Calculated properties

formula & symmetry & case & method & remark & mean atomic volume [A^3/atom] & measured \\
\hline
RhSbO$_4$ & Cmmm & - & MS-PBEl & - & 11.4 & - \\
ScHfZr$_3$ & Cm & biaxially strained by +1.6% in the (001) plane & DFT-r2SCAN & - & 23.6 & - \\
Pb$_2$BiNbO$_6$ & P4/mmm & - & DFT-PBEsol & - & 15.0 & - \\
NaYF4 & P4/mmm & - & DFT-PBEsol & - & 13.0 & - \\
Hf$_4$RhAg & P4/mmm & - & DFT-r2SCAN & - & 19.6 & - \\
BaSe$_2$O$_6$ & R3 & - & r²SCAN+D3(BJ) & - & 23.8 & - \\
AlSiS & R$\bar{3}$m & biaxially strained by +0.75% in the (0001) plane & DFT (LDA) & - & 21.1 & - \\
BaCuAgSnGe & Imm2 & - & DFT-PBEsol & - & 22.7 & - \\
Al$_4$NPAs$_2$ & P$\bar{4}$2m & - & GFN1-xTB (tight binding) & - & 18.9 & - \\
Ge$_3$Pb$_5$ & R3m & - & DFT-PBEsol & - & 33.8 & - \\
NaLiSe & P4/nmm & - & PET-OMAD-S (machine-learned potential) & - & 19.7 & - \\
ZrMoSe$_3$Te & P3m1 & at p = 4 GPa & optB88-vdW & - & 22.8 & - \\
InGa3P3Sb & P3m1 & -1.6% biaxial strain in the (11-20) plane & optPBE-vdW & - & 24.2 & - \\
SrAuIn2Ge & I4mm & +1% uniaxial strain along [110] & DFT-r2SCAN & - & 24.7 & - \\
ScZrN & P$\bar{6}$m2 & biaxially strained by +1.5% in the (11$\bar{2}$0) plane & HSEsol & - & 15.8 & - \\
AuScS2 & R-3m & - & DFT-r2SCAN & - & 22.7 & - \\
Ta$_6$AgPd$_3$ & Amm2 & - & DFT-HSE06 & - & 16.9 & - \\
KInO$_2$ & P6$_3$/mmc & - & DFT-HSE06 & - & 14.5 & - \\
MgNi$_5$ & Cmmm & - & DFT-HSE06 & doubtful & 11.9 & - \\
CdAs$_2$ & I4$_1$22 & - & PET-OMAD-S (machine-learned potential) & - & 24.8 & - \\
Cu3Au-type TiPt$_3$ & - & - & DFT (LDA) & - & 14.6 & volume 14.80 Å³/atom (diffraction) \\
Rb$_2$SnCl$_6$ & R$\bar{3}$ & - & DFT-PBEsol & - & 28.7 & Rb2SnCl6 (Fm-3m): volume 28.94 Å³/atom (diffraction) \\
RbYIn2F6 & R3 & at 6 GPa & DFT-r2SCAN & - & 16.9 & - \\
Mg$_3$BN$_3$ & P6$_3$/m & at p = 3 GPa & DFT-r2SCAN & - & 9.8 & Mg3BN3 (P63/mmc) at ambient pressure: volume 12.46 Å³/atom (diffraction) \\